Computed values

| compound | space group | functional | remark | volume [Å³ per atom] | experimental value |
|---|---|---|---|---|---|
| Ag3Cl5 | C2/m, No. 12 | PET-OMat-S (machine-learned potential) | doubtful: it relaxed to a cell whose proportions differ from the given one's by over 8% | 27.0 | - |
| TaV2 Laves phase | Fd-3m, No. 227 | r²SCAN | - | 14.9 | volume = 15.29 Å³/atom (diffraction) |
| Y7Ir2Te2 | Imm2, No. 44 | PBEsol | - | 25.9 | - |
| NaFe2Sb2 | I4/mmm, No. 139 | SevenNet-l3i5 (machine-learned potential) | - | 21.5 | - |
| RaMnSbF | P4/nmm, No. 129 | PBEsol | not the ground state | 24.5 | - |
| ordered La2S0.5Se2.5 | Immm, No. 71 | PET-OMat-S (machine-learned potential) | - | 31.6 | - |
| Pb2CdS2Se | P1 | HSE06 | - | 27.2 | - |
| Ba2CaMgCd2P2As2 | Cm | PET-MAD-S 1.6 (machine-learned potential) | - | 26.2 | - |
| HfPtSi | Pnma | r2SCAN+SOC | - | 15.9 | volume = 15.91 Å³/atom (diffraction) |
| ordered Sn0.5Si0.5C3 | I-4, No. 82 | PET-OMat-S (machine-learned potential) | - | 9.0 | - |
| CaAg2GeS4 | I222, No. 23 | PET-OMAD-S (machine-learned potential) | - | 21.0 | - |
| Cd2CuP2O8 | P-1, No. 2 | SevenNet-l3i5 (machine-learned potential) | - | 13.3 | volume = 12.51 Å³/atom (295 K, diffraction) |
| V6Mo5In | Immm, No. 71 | HSE06 | - | 14.5 | - |
| NpOSe | P4/nmm, No. 129 | PBEsol | - | 16.7 | volume = 17.31 Å³/atom (100 K, diffraction) |
| Ir2Si | Pnma | PET-MAD-S 1.6 (machine-learned potential) | - | 13.4 | - |
| Ba2Pt6GeAs | R-3m, No. 166 | PET-MAD-S 1.6 (machine-learned potential) | - | 21.7 | - |
| TaTi3Nb10Pd2 | Pmmm | PBEsol | - | 16.8 | - |
| Ba2MnCrP4O14 | P1 | SevenNet-0 (machine-learned potential) | - | 13.9 | - |
| Ga4AlBN4Bi2 | Cm, No. 8 | r²SCAN | - | 16.6 | - |
| In2SbSe | C2/m, No. 12 | BEEF-vdW | - | 28.3 | - |
| Ti4RuAg | P4/mmm, No. 123 | r²SCAN | - | 16.2 | - |
| BaAgGa3 | I4mm, No. 107 | r²SCAN | - | 23.0 | - |
| Hg2Mo2Ni3Ir | I4mm, No. 107 | SG4 | - | 14.4 | - |
| CaPt2AlSi | P4/nmm, No. 129 | PET-OMat-S (machine-learned potential) | - | 18.2 | - |